r2SCAN gives CoF₆Fr in R-3 a largest local magnetic moment (spin contribution) of 1.464 μB.
HSE06 gives AlCoF₆ in R-3 a largest local magnetic moment (spin contribution) of 3.357 μB.
GAM predicts that CdI2-type vanadium(II) iodide in P-3m1 (+3% uniaxial strain parallel to [1-100]) has a largest local magnetic moment (spin contribution) of 2.808 μB.
r2SCAN+rVV10 gives BaMnOS in P2₁/m (biaxially strained by +1% in the (010) plane) a largest local magnetic moment (spin contribution) of 3.872 μB, an E_strained − E_unstrained of 1.950 meV atom⁻¹ and a mean biaxial stress (tension positive) of 1.536 GPa.
r2SCAN gives BaLaO₆RuSr in R3 (-1.5% uniaxial strain parallel to [11-20]) (remark: not the ground state) a largest local magnetic moment (spin contribution) of 1.818 μB, an E_strained − E_unstrained of 0.230 meV atom⁻¹ and a uniaxial tensile stress (negative in compression) of 0.091 GPa.
HSE06 predicts that MoTe₄V in P-6m2 (-4.5% uniaxial strain parallel to [1-100]) has a largest local magnetic moment (spin contribution) of 1.428 μB.
When unstrained Ba2MnO6Te (Fm-3m) is measured, the ordered moment is 4.34 μB (for Mn, 2.1 K, neutron powder diffraction). PBEsol gives Ba₂MnO₆Te in Fm-3m (biaxially strained by +1.5% in the (001) plane) (remark: not the ground state) a largest local magnetic moment (spin contribution) of 4.054 μB, an E_strained − E_unstrained of 3.071 meV atom⁻¹ and a mean biaxial stress (tension positive) of 2.528 GPa.
HSE06 predicts that CrO₇P₂Zn in P1 has a largest local magnetic moment (spin contribution) of 3.713 μB.
As measured, LiFeO2 (tetragonal, I41/amd) has an ordered moment of 4.5 μB (for Fe, 77 K). PBEsol predicts that LiFeO2 in C2/m has a largest local magnetic moment (spin contribution) of 0.953 μB.
TASK gives Li₃O₄Rh in Cmmm (biaxially strained by -2% in the (010) plane) a largest local magnetic moment (spin contribution) of 1.054 μB.
M06-2X predicts that F₆NO₂Ru in Cmmm (at p = 6 GPa) (remark: doubtful: differences from other cells or methods may come from unequal k-meshes, smearings or other settings) has a largest local magnetic moment (spin contribution) of 2.391 μB.
Measurements on unstrained Ni2SiO4 (Pnma) find an ordered moment of 2.03 μB (for Ni, 2 K, neutron powder diffraction). vdW-DF gives γ-nickel(II) orthosilicate (biaxially strained by +3% in the (111) plane) a largest local magnetic moment (spin contribution) of 1.583 μB, an E_strained − E_unstrained of 15.43 meV atom⁻¹ and a mean biaxial stress (tension positive) of 8.624 GPa.
Experiment gives MnGa2Se4 (I-4) an ordered moment of 4.8 μB (for Mn, neutron powder diffraction at 4.2 and 3 K). vdW-DF2 predicts that defect chalcopyrite manganese selenogallate has a largest local magnetic moment (spin contribution) of 4.199 μB.
SOGGA predicts that AgCuF₈Sr₂ in Fmmm has a largest local magnetic moment (spin contribution) of 0.000 μB.
r2SCAN predicts that Ni2VPO7 in Cm has a largest local magnetic moment (spin contribution) of 1.685 μB.
HSE06 gives BaCu3O4 in Cmmm (remark: doubtful) a largest local magnetic moment (spin contribution) of 0.647 μB.
HSE06 gives AlCl₄MoO in C2/m (remark: doubtful) a largest local magnetic moment (spin contribution) of 0.550 μB.
HISS gives S₄TiV in P2/m (keeping the HfVS₄ lattice) a largest local magnetic moment (spin contribution) of 1.115 μB.
MN12-SX gives F₆In₂MnZn in Fm-3m a largest local magnetic moment (spin contribution) of 4.606 μB.
r2SCAN+rVV10 predicts that CrF₆Y in R-3 (biaxially strained by -3% in the (0001) plane) has a largest local magnetic moment (spin contribution) of 2.547 μB, an E_strained − E_unstrained of -8.852 meV atom⁻¹ and a mean biaxial stress (tension positive) of 0.969 GPa.
MS1 predicts that Cl₂F₂V in P2/c (at p = 3 GPa) (remark: doubtful: the run may have ended in a false, metastable or unconverged electronic or spin state) has a largest local magnetic moment (spin contribution) of 1.021 μB.
B3LYP predicts that As₂CdCuHgO₈ in P1 has a largest local magnetic moment (spin contribution) of 0.711 μB.
vdW-DF-C09 predicts that IrO₄Rb₄ in C2/m has a largest local magnetic moment (spin contribution) of 1.542 μB.
Measurements on Fe (fcc, Fm-3m) find an ordered moment of 0.7 μB (for Fe, metastable fcc phase). PBEsol+SOC predicts that A15 elemental iron in Pm-3n (remark: doubtful: the result may owe much to the strain of another method's geometry) has a largest local magnetic moment (spin contribution) of 2.324 μB.
HSE06 predicts that GdAsO4 in I41/amd (+1.12% shear strain between [110] and [001]) has a largest local magnetic moment (spin contribution) of 6.948 μB, an E_strained − E_unstrained of 0.311 meV atom⁻¹ and a σ_shear of 0.650 GPa.
HISS predicts that CoLa₂NiO₆ in R-3 (under +3.6% shear between [11-20] and [1-100]) has a largest local magnetic moment (spin contribution) of 1.695 μB, an E_strained − E_unstrained of 3.565 meV atom⁻¹ and a σ_shear of 2.890 GPa.
PBEsol gives Cl₃FRb₂V in Immm (remark: not the ground state) a largest local magnetic moment (spin contribution) of 2.315 μB.
HLE17 gives AlFeLa₂O₆ in I4/m (biaxially strained by +3% in the (001) plane) (remark: not the ground state) a largest local magnetic moment (spin contribution) of 0.963 μB.
HSE06 gives RuCuBi2O6 in R3 (at 2 GPa) (remark: not the ground state) a largest local magnetic moment (spin contribution) of 1.674 μB.
HSE06 predicts that CuMn₂MoO₆ in R3 (remark: doubtful) has a largest local magnetic moment (spin contribution) of 4.354 μB.
WC gives CaMnF6 in R-3 (+0.5% biaxial strain in the (0001) plane) a largest local magnetic moment (spin contribution) of 2.651 μB.
LDA predicts that Hg₂MnS₂Se₂Zn in P1 has a largest local magnetic moment (spin contribution) of 4.554 μB.